Calculated properties

monoclinic RhIrMn3Se8 [Cm, No. 8], at 1 GPa by OFR2 (remark: not the ground state) => magnetic moment 0.85 μB per atom
monoclinic FeS2I [C2/m, No. 12] by SOGGA => magnetic moment 0.00 μB per atom
monoclinic Au4V [C2/m, No. 12], biaxially strained by -2.4% in the (001) plane by WC => magnetic moment 0.00 μB per atom; vs measured: unstrained Au4V (I4/m): saturation moment per atom = 0.2 μB (approximate, one of several experimental values)
rhombohedral FeIn2BiO6 [R3, No. 146] by HSE06 (remark: not the ground state) => magnetic moment 0.50 μB per atom
CrZn [P4/nmm], spins parallel by LDA => magnetic moment 0.00 μB per atom
pyrochlore Ru2Y2O7, -1% [001] uniaxial strain by PBEsol => magnetic moment 0.07 μB per atom
tetragonal Ni8IrCoNb2 [P-4m2, No. 115], -1.6% [100] uniaxial strain by optPBE-vdW => magnetic moment 0.23 μB per atom
rhombohedral VMgN2 [R-3m, No. 166], collinear AFM, moments changing sign from one (11-20) plane to the next by HSE06 => magnetic moment 0.00 μB per atom
AlB2-type PuB2 [P6/mmm], +1% uniaxial strain along [0001] by v2-sregTM (remark: not the ground state) => magnetic moment 1.26 μB per atom
tetragonal RuCs2Cl2Br4 [I4/mmm, No. 139] by PBEsol => magnetic moment 0.22 μB per atom
Fe2Co3Pt4 [C2/m] by PBEsol => magnetic moment 1.37 μB per atom
LaTi7O12 [Im-3] by PBEsol => magnetic moment 0.28 μB per atom
tetragonal Fe2TiSc [P4/mmm, No. 123] by r2SCAN+SOC => magnetic moment 0.07 μB per atom
rhombohedral RhNaF6 [R-3, No. 148], biaxially strained by +0.5% in the (0001) plane by PBEsol => magnetic moment 0.25 μB per atom
Ca2NiN2 [I4/mmm], +1.2% shear strain between [001] and [110] by AM05 => magnetic moment 0.00 μB per atom
orthorhombic Zn2Mn [Pmn21, No. 31] by BEEF-vdW => magnetic moment 0.00 μB per atom
CsCuIrCl6 [P312] by HLE17 => magnetic moment 0.11 μB per atom
tetragonal Mn2BaGe2 [I4/mmm, No. 139], biaxially strained by +2% in the (001) plane by MVS => magnetic moment 1.42 μB per atom
orthorhombic OsCl4 [Cmmm, No. 65], biaxially strained by -1% in the (001) plane by HSE06+D3 => magnetic moment 0.00 μB per atom
trigonal CuSrTeO6 [P-31m, No. 162] by r2SCAN => magnetic moment 0.06 μB per atom
cubic PtCo4Ti [F-43m, No. 216], biaxially strained by -1.5% in the (111) plane by OFR2 (remark: doubtful) => magnetic moment 0.92 μB per atom
tetragonal PbAlMn [P4/nmm, No. 129] by LDA => magnetic moment 0.54 μB per atom
tetragonal Al3Ir4Fe [P4/mmm, No. 123] by PBEsol => magnetic moment 0.54 μB per atom
trigonal MnBa2O3 [P-3m1, No. 164], at 4 GPa by PBEsol+SOC => magnetic moment 0.83 μB per atom
cubic PdMnFe2 [Fm-3m, No. 225] by rVV10 => magnetic moment 2.16 μB per atom
tetragonal In2AgMnTe4 [I-42m, No. 121], biaxially strained by +3% in the (001) plane by HSE06 => magnetic moment 0.54 μB per atom
RhSi4O10 [P4/ncc] by r2SCAN+D3(BJ) => magnetic moment 0.20 μB per atom
quaternary Heusler CrFeCoGe [F-43m] by SCAN+rVV10 (remark: doubtful: the cells may be in different spin or electronic states, so their differences needn't come from the stated change) => magnetic moment 0.75 μB per atom; vs measured: saturation moment per atom = 0.75 μB (polycrystal, 5 K, M(H) in a PPMS)
tetragonal Zn2BeMnS4 [I-42m, No. 121] by HSE06 => magnetic moment 0.62 μB per atom
Hf2TiVO8 [Pmmn] by HSE06 => magnetic moment 0.08 μB per atom
trigonal CuMnLi14O9 [P3, No. 143], (0001) in-plane biaxial strain of +3%, no out-of-plane cell relaxation by HSE06 => magnetic moment 0.24 μB per atom
rhombohedral VMgF6 [R-3, No. 148] by PBEsol => magnetic moment 0.12 μB per atom